Computed values

At the PBEsol level, CrCoP (Pnma, #62) shows an a of 5.619 Å, a b-axis length of 3.485 Å and a cell length c of 6.562 Å. In the lab, it shows a = 5.765, b = 3.552, c = 6.682 Å (cell quoted from ICSD 622489, on the paper's own axes).
According to HSE06, Ru substituting for Ca in Ca2Nb2O7 (Fd-3m) (1 in 8) has a theoretical largest energy gap near the Fermi level of 1.361 eV, a theoretical HOMO-LUMO gap of 1.361 eV, a net spin magnetization integrated over the cell of 4 Bohr magnetons and a largest on-site spin moment of 2.633 Bohr magnetons. Experimentally, undoped Ca2Nb2O7 (phase not stated) has a band gap of 4.3 eV (powder).
At the LDA level, V$_3$Mo$_3$B$_4$ (C2, #5) shows a density of states within about 0.4 eV of the Fermi energy of 0.462 states/eV per atom.
According to r2SCAN, a Cl-for-F substitution in α-cristobalite beryllium fluoride (site fraction 1/16) has an energy of substitution of 2.92 eV.
At the PBEsol level, YSc$_4$Hf (110) (Amm2, #38) (8.3 Å thick layer) shows a work function of 3.21 eV.
At the optPBE-vdW level, La$_2$Sc$_4$Ge$_3$O$_2$ (I4/mmm, #139) shows a density of states within about 0.4 eV of the Fermi energy of 0.588 states/eV per atom.
According to r2SCAN, Zn substituting for Mn in MnPtNi2 (I-4m2) (1 in 8) (remark: doubtful) has a net spin magnetization integrated over the cell of 7.118 Bohr magnetons.
According to r2SCAN+rVV10, a nanosheet of lizardite-1T (Mg$_3$H$_4$Si$_2$O$_9$) (1-layer) has a cleavage energy E$_{cl}$ of 0.58 J/m².
According to r2SCAN+D3(BJ)-ATM, a Ge-for-Bi substitution in SrBi$_2$O$_6$ (P$\bar{3}$1m, #162) (site fraction 1/6) has a net spin magnetization integrated over the cell of 1 Bohr magnetons and a largest on-site spin moment of 0.153 Bohr magnetons.
At the r2SCAN level, a neutral missing Ag atom (6-fold site) in Ag$_7$In$_6$ (R$\bar{3}$m, #166) (26-site supercell) shows a mean outward relaxation of the nearest neighbours around the defect of -0.205 Å and a largest displacement of a host atom of 0.244 Å.
According to vdW-DF2, VCo$_3$Ga$_2$ (101) (P4/mmm, #123) (10.4 Å thick layer) has a theoretical energy band gap of 0.00 eV.
At the HSE06 level, As substituting for Sn (site 1 of 2) in CsRbMgSn (Amm2) (1 in 8) shows a theoretical largest energy gap near the Fermi level of 0.334 eV and a theoretical HOMO-LUMO gap of 0.000 eV.
At the HSE06 level, Y3PdZn3Ge2 (P-62m) shows a density of states within about 0.2 eV of the Fermi energy of 0.279 states/eV per atom.
According to HSE06, a neutral Br vacancy (next to 2 Mg) in CsRb2MgBr5 (Immm) (36-atom cell) has a largest displacement of a host atom of 0.131 Å.
At the SOGGA level, a Cu-for-Zn substitution (14-fold site) in Ir$_4$Zn$_3$Si (I4/mmm, #139) (site fraction 1/12) (remark: doubtful: it includes the strain energy of another functional's geometry) shows an energy of substitution of 0.90 eV.
According to HSE06, a nanosheet of Sb$_2$SeTe$_2$ (C2/m, #12) (1-layer) has a theoretical direct band gap of 1.158 eV. In the lab, bulk Sb2SeTe2 (R-3m) shows a band gap of 0.34 eV (296 K, optical transmission).
According to HISS, EuAgSeF (P4/nmm) has a net magnetic moment μ of 1.75 μB/atom.
According to HSE12s, In3GaAl2AsP5 (Cm) (remark: doubtful: it includes the strain energy of another functional's geometry) has a ΔH$_{mix}$ relative to In$_3$GaAl$_2$As$_6$ (Cm) and In$_3$GaAl$_2$P$_6$ (Cm) of 6.638 meV/atom.
According to PBEsol, a thin (001)-oriented layer of YbPdZn (thickness of about 8 Å, with substitution of the outermost Yb by Y) has a work function of 3.14 eV.
At the r2SCAN level, a P-for-Se substitution in MgPb$_3$S$_3$Se (R3m, #160) (site fraction 1/4) shows an a of 4.080 Å, a cell length c of 41.07 Å, a mean distance between the dopant and its 6 nearest neighbours of 2.905 Å and an atomic volume change ΔΩ/Ω$_0$ of -1.369 %.
At the PET-MAD-S 1.6 (machine-learned potential) level, GaAl$_4$As$_3$Sb$_2$ (I$\bar{4}$m2, #119) shows an atomic volume of 25.4 Å³/atom.
At the PBEsol level, Ca$_2$AuGa (110) (Fm$\bar{3}$m, #225) (7.6 Å thick layer) (remark: doubtful) shows a density of states within about 0.2 eV of the Fermi energy of 0.782 states/eV per atom.
According to PBEsol, LaCdGa$_2$Al$_4$ (P4/mmm, #123) has an atomic volume of 20.2 Å³/atom.
According to WC, Hf$_2$S (dihafnium sulfide) (P6$_3$/mmc, #194) has a density of states within about 0.4 eV of the Fermi energy of 0.470 states/eV per atom.